Computed values

CuPt-ordered InAlP2 in R3m, rhombohedral | GW (G0W0 from PBE) | computed direct band gap 2.162 eV; vs observed: In0.5Al0.5P (zincblende random alloy, F-43m): smallest direct gap 2.6 eV (film, low-temperature optical absorption)
Au2CdMnCl6 in R3, rhombohedral | DFT (PBEsol) (remark: doubtful) | hole conductivity effective mass (directional harmonic mean) 1.406 m_e